DFT results

Crystal; Space group; experimental value; Functional; Atomic volume [Å³/atom]
Y2Cu2Ga3; C2/m; -; DFT-r2SCAN; 18.1
Ac2CuIrO8; P-1; -; DFT-r2SCAN; 16.1
AgInBi; F-43m; -; r2SCAN+rVV10; 26.4
Tb2Fe3Si5; P4/mnc; -; DFT-r2SCAN; 14.7
NiMn2I6; C2/m; -; r2SCAN+U+rVV10; 32.7
Cu4Au5Ge; P4/mmm; -; DFT-r2SCAN; 15.3
MgPd2In4; R-3m; -; DFT-r2SCAN; 22.8
Ca3Cu4Ga2; C2/m; -; DFT-r2SCAN; 19.8
CoV2O6·4H2O; C2/c; -; r2SCAN+U; 10.2
Ag7CoF12; P-1; -; r2SCAN+U; 13.9
EuPt4B; P6/mmm; volume = 16.94 Å³/atom (293 K, diffraction); DFT-r2SCAN; 16.5
HfRh3; Pm-3m; volume = 14.96 Å³/atom (diffraction); DFT-r2SCAN; 15.0
FeNiRhGa; F-43m; -; DFT-r2SCAN; 12.7
BaCa3; Pmmm; -; DFT-r2SCAN; 48.3
AgCdMnCl6; P-31c; -; r2SCAN+U; 23.3
AlIrCl6; C2; -; r2SCAN+rVV10; 22.0
HfVSe4; C2/m; -; r2SCAN+rVV10; 22.9
CaNi5; P6/mmm; -; DFT-r2SCAN; 13.4
RbAgScCl5; C2/c; -; r2SCAN+rVV10; 27.4
UPt2Ge2; P4/nmm; -; DFT-r2SCAN; 18.8
Rb2RhO4; C2/m; -; DFT-r2SCAN; 20.0
Ba3Rh4Si16; I4/mmm; -; DFT-r2SCAN; 18.6
C8H20ClCrNO3; C2; volume = 9.23 Å³/atom (296 K, diffraction); r2SCAN+rVV10; 8.3
Zr5Ga3; P6_3/mcm; -; DFT-r2SCAN; 20.4